Computed values

1. Tl (space group P63/mmc), +0.5% biaxial strain in the (0001) plane: r2SCAN (remark: doubtful: the k-mesh, or the interpolation on it, may be too coarse; without LO-TO splitting) highest Γ-point phonon frequency 84 cm-1
2. ZrNbSi2 (space group Pmmm), at 10 GPa: PBEsol lowest optical phonon frequency at Γ (imaginary shown as negative) 72.40 cm-1
3. InNa5Ge2 (space group P2_1/m, No. 11), +0.8% [100] uniaxial strain: MACE-MPA-0 (machine-learned potential) cell volume per atom 28.5 Å3/atom
4. Sn4Si4C5Ge3 (space group P3m1, No. 156), +2.4% biaxial strain in (0001), no Poisson relaxation: LDA density of states within about 0.4 eV of the Fermi energy 0.162 states/eV per atom
5. cubic perovskite AlLaO3: r2SCAN cell volume per atom 10.8 Å3/atom [measured: volume = 11.08 Å³/atom (diffraction)]
6. InAgCs2Cl6 double perovskite (space group Fm-3m, No. 225): PBEsol cell volume per atom 28.0 Å3/atom [measured: volume = 28.68 Å³/atom (213 K, diffraction)]
7. Ga3AlN4 (space group P3m1), +1% uniaxial strain along [0001]: PBEsol cell volume per atom 11.6 Å3/atom
8. fluorite TiO2 (space group Fm-3m): PBEsol cell volume per atom 9.1 Å3/atom [measured: TiO2 (P42/mnm): volume = 10.38 Å³/atom (diffraction)]
9. LiO3Cl (space group P2_1/m, No. 11): PBEsol calculated min. direct gap 5.085 eV
10. PtZrTiS6, sheet, on the lattice of HfZrTiS6: LDA IP 6.55 eV
11. ordered Ge1.5Si1.5N4 (space group Pm, No. 6), +1.6% biaxial strain in (010), no Poisson relaxation: LDA electron band mass 0.41 m₀
12. Sr3SnTi2O9 (space group P-3m1): PBE (remark: doubtful: it includes the strain energy of another functional's geometry) formation energy -2.74 eV per atom
13. BiAgO2 (space group P4mm, No. 99): r²SCAN+rVV10 (remark: doubtful: the gap is so narrow that the bands may be inverted) electron band mass 0.46 m₀
14. TaMn (space group Pmmn, No. 59): PBE (remark: not the ground state; doubtful) total magnetic moment per atom 1.22 Bohr magnetons per atom
15. ordered Sn0.0625Ge0.0625Si0.875 (space group P-42m, No. 111): HSE06 calculated min. direct gap 0.876 eV
16. AlRu2Nb (space group P4/mmm, No. 123): revPBE lowest optical phonon frequency at Γ (imaginary shown as negative) 154.8 cm-1
17. Sc3B4N7 (space group Cm, No. 8), under 2 GPa pressure: r²SCAN+rVV10 unit-cell parameter a 7.622 Å, cell parameter along the b axis 6.235 Å, lattice parameter c 7.636 Å, calculated density 2.915 g cm⁻³, mean nearest-neighbour distance 1.552 Å, average distance from the Sc site to its 3 nearest neighbors 1.988 Å
18. ZnGeN2 (space group P3m1): PBEsol formation energy -0.13 eV per atom
19. ordered W0.75Mo0.25O3 (space group P4/mmm, No. 123), +1.12% [100]/[001] shear strain: PBEsol strain energy 0.360 meV per atom, shear component of the stress tensor 0.758 GPa
20. AlZnCo (space group F-43m, No. 216): MACE-MPA-0 (machine-learned potential) formation energy -0.03 eV per atom
21. Al3B5N8 (space group Pmm2): LDA (remark: doubtful: it includes the strain energy of another functional's geometry) formation energy -1.10 eV per atom
22. SnKH3 (space group Pm-3m, No. 221): LDA lowest optical phonon frequency at Γ (imaginary shown as negative) -1288 cm-1
23. RhIr3Mn4Si4 (space group Pm, No. 6): PBE density of states within about 0.4 eV of the Fermi energy 0.510 states/eV per atom, spin polarisation near the Fermi level -17.61 %, largest atomic spin magnetic moment 3.386 μB
24. Al4NiRh2Ir (space group Pmm2, No. 25): PBEsol calculated density 9.064 g cm⁻³, mean nearest-neighbour distance 2.537 Å, unit-cell parameter a 2.939 Å, cell parameter along the b axis 4.197 Å, lattice parameter c 8.386 Å, average distance from the Rh site to its 14 nearest neighbors 2.737 Å